Computed values

We ran PBEsol on Ti5Sb3 (space group #62) and found that its cell volume per atom is 18.4 Å^3/atom. As measured, it has a volume of 19.00 Å³/atom (diffraction).
We ran r2SCAN on the (111) surface of Ba5Ga6O14 (space group Cmc21) and found that its cation-site CO adsorption energy is -0.28 eV.
We ran r2SCAN on an I(i) center in InZr3N (space group #63) and found that its binding energy (BE) of one additional I atom is -5.32 eV, its relaxation volume of one I interstitial is 44.0 Å³ and its net cell magnetic moment change ΔM for one added I atom is 0.00 Bohr magnetons.
When the (011) surface of La3In2 (space group Immm) is calculated with r2SCAN, the surface energy is 0.81 J m-2.